According to AM05, Nb3VN4 (space group P-6m2) has a heat of formation of -1.19 eV/atom.

According to DFT-LDA, tetragonal LaC₂ has an average volume per atom of 16.1 A^3/atom. Experiment gives LaC2 (I4/mmm) a volume of 16.95 Å³/atom (diffraction).

According to r²SCAN, Ga2S3 (space group C2/m) has a calculated Eg (direct) of 1.052 eV. In experiments on Ga2S3 (α, monoclinic, Cc), the optical gap is 3.44 eV.

According to GW (G0W0 from PBE), SnSiC2 (space group P-4m2) has a calculated bandgap of 1.70 eV.

At the GGA-PBEsol level, half-Heusler ScNiSb (space group F-43m) shows an average volume per atom of 18.3 A^3/atom.

At the GGA-PBEsol level, trigonal WSiC₂ (space group P3m1) shows an electronic density of states near the Fermi level (within about 0.2 eV) of 0.334 states/eV per atom, a Voigt–Reuss–Hill shear modulus of 93.72 GPa, a Young's modulus E in the Hill approximation of 248.8 GPa, an elastic stiffness c11 of 402.9 GPa, an elastic stiffness c12 of 132.9 GPa and an elastic stiffness c13 of 148.4 GPa.

At the DFT-LDA level, trigonal MgPbSnSe₃ (magnesium lead tin selenide) (space group P3m1) (remark: doubtful: the gap is so narrow that the bands may be crossed or inverted) shows a calculated Eg (direct) of 0.095 eV.

According to LAK, antiperovskite AlSc₃C has a heat of formation of -0.68 eV/atom.

At the GW (G0W0 from PBEsol) level, antifluorite Rb₂S (at 2 gigapascals) shows a calculated bandgap of 3.79 eV.

According to GGA-PBEsol, tetragonal VZr₂CN₂ (space group I4mm) (same cell size and shape as Ti₂VCN₂) has a ρλ product along [001] of 17.06 10⁻¹⁶ Ω m².

At the GW (G0W0 from PBE) level, T2-Al₂MgC₂ (space group P3̄m1) ([112̄0] axis strained uniaxially by -3%) shows a calculated Eg (direct) of 3.530 eV.

At the r²SCAN level, CaPt5 (space group P6/mmm) shows a ρλ product along [001] of 8.592 10⁻¹⁶ Ω m².

According to MACE-MPA-0 (machine-learned potential), trigonal ordered Nb₀.₅Ta₀.₅N (space group P3̄m1) has a lowest optical-branch frequency at the BZ center (negative for an imaginary mode) of 128.4 cm^-1.

At the GGA-PBEsol level, HfBe (space group Cmmm) shows an electronic density of states near the Fermi level (within about 0.4 eV) of 0.308 states/eV per atom, a Voigt–Reuss–Hill shear modulus of 73.38 GPa, a Young's modulus E in the Hill approximation of 185.0 GPa, a frequency of the highest optical mode at Γ in the computed cell of 481.9 cm^-1, a Poisson's ratio νH in the Hill approximation of 0.261 and an aggregate compressional wave velocity VP of 4.637 km/s.

According to optB88-vdW, zinc-blende SiC (-2.4% strain along the [110] axis, no transverse cell relaxation) has a me* of 0.29 m_0. When unstrained SiC (zincblende, F-43m) is measured, the electron mass is 0.31 m_e.

According to MS2, cubic Li₃Sb has a calculated bandgap of 0.92 eV. In experiments on it, the band gap is 1.25 eV (β).

According to GGA-PBEsol, SiPt (space group Pmma) (remark: without LO-TO splitting) has a highest optical phonon frequency at Γ of 280 cm^-1.

According to PET-OMAD-S (machine-learned potential), CaRu2P2 (space group I4/mmm) has a Voigt–Reuss–Hill shear modulus of 80.64 GPa, a Young's modulus E in the Hill approximation of 195.5 GPa, an elastic stiffness c11 of 285.3 GPa, an elastic stiffness c12 of 101.1 GPa, an elastic stiffness c13 of 62.82 GPa and an elastic stiffness c33 of 114.4 GPa.

At the rev-vdW-DF2 level, cubic NbO (niobium oxide) (space group Pm3̄m) (at 6 gigapascals) shows an electronic density of states near the Fermi level (within about 0.2 eV) of 0.368 states/eV per atom.

At the r²SCAN level, B2 LaMg shows an average volume per atom of 31.4 A^3/atom. As measured, it has a volume of 31.05 Å³/atom (diffraction).

At the PET-OMAD-S (machine-learned potential) level, trigonal ordered Hg₀.₅Zn₀.₅Se (space group P3m1) shows a lowest optical-branch frequency at the BZ center (negative for an imaginary mode) of 31.41 cm^-1.

At the PET-OMAD-S (machine-learned potential) level, GaAl3As4 (space group P-4m2) shows a compression modulus of 66 GPa.

At the GGA-PBEsol level, Heusler InPd₂Lu shows a compression modulus of 127 GPa.

According to EAM (force field), trigonal Ag-Cu-Ti compound Ag₂CuTi (space group P3m1) (remark: without LO-TO splitting) has a highest optical phonon frequency at Γ of 249 cm^-1.

At the GW (G0W0 from PBE) level, rhombohedral CsO₃Cl (space group R3m) (same cell size and shape as RbO₃Cl) (remark: doubtful: the step to a band edge, which was taken from another method's bands, may not hold here) shows a calculated bandgap of 8.30 eV.

At the PW91 level, ZnSe (zinc selenide) shows an average volume per atom of 23.6 A^3/atom. When it is measured, the volume is 22.55 Å³/atom (diffraction).

At the PET-OMAD-S (machine-learned potential) level, fergusonite LaNbO4 (space group C2/c) (remark: without LO-TO splitting) shows a highest optical phonon frequency at Γ of 760 cm^-1. Measurements on LaNbO4 (C2/c) find a highest zone-centre phonon of 803 cm⁻¹ (at room temperature, by Raman spectroscopy, on a polycrystal).

According to GGA-PBEsol, tetragonal ordered Sc₀.₂₅Ga₀.₂₅Al₀.₅N (space group P4mm) has an elastic stiffness c13 of 154.0 GPa, an elastic stiffness c33 of 391.0 GPa, an elastic stiffness c44 of 213.2 GPa, a Poisson's ratio νH in the Hill approximation of 0.202, an aggregate compressional wave velocity VP of 9.616 km/s and a shear sound speed (polycrystalline) of 5.876 km/s.

At the GW (G0W0 from PBE) level, marcasite-type FeSe2 (space group Pnnm) (at 2 GPa) shows a calculated Eg (direct) of 0.985 eV.

At the PBEsol on HSE06 bands with spin–orbit coupling level, cubic CaZn₃O₄ (calcium zinc oxide) (space group P4̄3m) shows an electron mobility averaged over all directions at room temperature of 181.8 cm² V⁻¹ s⁻¹.

According to PBEsol+SOC, rhombohedral ZrSiC₂ (space group R3m) ([0001] axis strained uniaxially by +0.75%) has a harmonic average of the effective mass of holes over crystal directions of 0.721 m_0.

At the MACE-MPA-0 (machine-learned potential) level, hexagonal VNb₂CN₂ (space group P6̄m2) shows a Voigt–Reuss–Hill shear modulus of 104.0 GPa, a Young's modulus E in the Hill approximation of 278.3 GPa, an elastic stiffness c11 of 450.1 GPa, an elastic stiffness c12 of 191.1 GPa, an elastic stiffness c13 of 192.2 GPa and an elastic stiffness c33 of 526.9 GPa.